First-principles data

Task: estimate the r²SCAN result for TiNiSi2 (#129).
Answer: ρ_ph(300 K) in the ab plane 21.96 μΩ·cm, ρ_ph(300 K) along c 41.20 μΩ·cm, dimensionless electron–phonon coupling λ_el-ph 0.290 and electron mean free path λ (300 K) 5.548 nm

Q: What does PBEsol give for ordered Ga0.5Al0.5N (#26) (-1% (001) biaxial strain)?
A: The total energy per atom referenced to zero strain is 3.365 meV per atom and the average in-plane stress (tensile positive) is -4.581 GPa.

Task: estimate the MACE-MPA-0 (machine-learned potential) result for Ti2NbGe3 (#187).
Answer: bulk modulus K 135 GPa

Task: estimate the PBEsol result for TiZrTa2N4 (Pmm2).
Answer: electronic density of states near the Fermi level (within about 0.2 eV) 0.358 states/eV per atom, G_H 173.6 GPa, E_Hill 439.2 GPa, Voigt-Reuss-Hill Poisson ratio ν_VRH 0.265, v_L (polycrystal) 7.025 km/s and transverse sound velocity v_t of the polycrystalline aggregate 3.970 km/s

Task: estimate the PBEsol result for Cu2ZnI4 (#121) (uniaxial [100] strain of +1%).
Answer: total energy per atom referenced to zero strain 0.198 meV per atom and tension-positive uniaxial stress 0.214 GPa

Q: What does OFR2 give for Mn2Ge (#194) (+0.5% (0001) biaxial strain)?
A: The magnetization M is 1.47 Bohr magnetons per atom.

Task: estimate the MS0 result for Be5Pt (#216).
Answer: volume 8.7 Å³ per atom

Task: estimate the PBEsol result for AgCu (I41/amd).
Answer: bulk modulus K 138 GPa

Q: What does SevenNet-0 (machine-learned potential) give for ZrMo2B2 (#139)?
A: The E_f is -0.45 eV/atom.

Task: estimate the r2SCAN+rVV10 result for OsGaOCl4 (#12).
Answer: volume 20.3 Å³ per atom

Q: What does PET-OMat-S (machine-learned potential) give for Zr2TiNiSi4 (#6)?
A: The frequency of the lowest Γ-point optical mode (negative values denote imaginary frequencies) is 128.5 1/cm.

Task: estimate the SevenNet-l3i5 (machine-learned potential) result for KRbAg2ZrTe4 (#3).
Answer: G_H 4.72 GPa, E_Hill 12.85 GPa, Voigt-Reuss-Hill Poisson ratio ν_VRH 0.361, v_L (polycrystal) 2.126 km/s, transverse sound velocity v_t of the polycrystalline aggregate 0.992 km/s and Debye temperature from elastic wave velocities 100.5 K

Task: estimate the HSE12s result for TiNi6Si4 (P-6m2).
Answer: volume 11.5 Å³ per atom

Task: estimate the LDA result for Mg2Pb3S5 (#166) (uniaxial [1-100] strain of +2%).
Answer: total energy per atom referenced to zero strain 2.160 meV per atom and tension-positive uniaxial stress 1.587 GPa

Task: estimate the SevenNet-l3i5+D3(BJ) (machine-learned potential) result for Cs3TeO4F (#215) (+3% equibiaxial strain in (111), other strain components zero).
Answer: total energy per atom referenced to zero strain 7.390 meV per atom and average in-plane stress (tensile positive) 1.335 GPa

Q: What does r²SCAN give for LiNbO3 (P4mm)?
A: The volume is 12.5 Å³ per atom.
In experiments on LiNbO3 (R3c), the volume is 10.62 Å³/atom (293 K, diffraction).

Q: What does PBEsol+DMFT give for Sr2Mn2OTe2F2 (#139) (uniaxial [110] strain of -1%)?
A: The largest screened d-shell local moment in the paramagnetic phase is 4.786 μB and the largest instantaneous d-shell magnetic moment is 4.809 μB.

Q: What does AM05 give for Zr2Ti2GeSi (P4mm) (+2% biaxial strain in the (001) plane)?
A: The volume is 18.0 Å³ per atom.

Task: estimate the PBEsol result for rock-salt NaBr (#225) (remark: without LO-TO splitting).
Answer: highest phonon wavenumber at q = 0 (without LO–TO splitting) 137 1/cm
As measured, NaBr (Fm-3m) has a highest zone-centre phonon of 135 cm⁻¹ (film, far-infrared transmission).

Task: estimate the GLLB-SC result for ordered In0.25Al0.75N (#6).
Answer: theoretical bandgap 3.62 eV

Task: estimate the GW (G0W0 from r2SCAN) result for Ag2SeO4 (#70) (at the lattice parameters of Ag2SO4).
Answer: theoretical bandgap 1.95 eV

Q: What does HSE06 give for body-centered cubic Sr?
A: The theoretical bandgap is 0.00 eV.
In experiments on Sr (phase not stated), the band gap is 0 eV (metallic, no gap).

Task: estimate the WC result for antiperovskite Sc3InN (#221) (-3% [111] uniaxial strain, lateral dimensions fixed).
Answer: electronic density of states near the Fermi level (within about 0.2 eV) 0.459 states/eV per atom

Q: What does HSE06 give for ZnHfO3 (R3c) (on the lattice of ZnTiO3)?
A: The theoretical bandgap is 6.10 eV.

Q: What does HSE06 give for LiAlSe2 (#164)?
A: The theoretical smallest direct gap is 3.398 eV.
Experiment gives LiAlSe2 (Pna21) a band gap of 3.6 eV (powder, optical band gap).

Q: What does SevenNet-0 (machine-learned potential) give for AuPd5As (#123) (remark: without LO-TO splitting)?
A: The highest phonon wavenumber at q = 0 (without LO–TO splitting) is 188 1/cm.

Q: What does r²SCAN give for MoV2TaC4 (#25)?
A: The electronic density of states near the Fermi level (within about 0.2 eV) is 0.469 states/eV per atom.

Task: estimate the PBEsol result for Sr3SSe2 (#164).
Answer: hole conductivity effective mass (directional harmonic mean) 0.463 mₑ, G_H 30.87 GPa, E_Hill 76.24 GPa, C11 86.59 GPa and C12 24.53 GPa

Q: What does DD-RSH-CAM+SOC give for ordered TlCd0.5Zn0.5F3 (#123) (+1.2% (001) biaxial strain)?
A: The theoretical bandgap is 6.42 eV.

Task: estimate the PET-OMAD-S (machine-learned potential) result for NbWGe2Si2 (#99) (remark: without LO-TO splitting).
Answer: highest phonon wavenumber at q = 0 (without LO–TO splitting) 361 1/cm

Q: What does r2SCAN+D3(BJ) give for MgAl2Se4 (#111)?
A: The E_f is -1.14 eV/atom.

Task: estimate the PBEsol result for CsGaC2S6 (#148).
Answer: frequency of the lowest Γ-point optical mode (negative values denote imaginary frequencies) 30.23 1/cm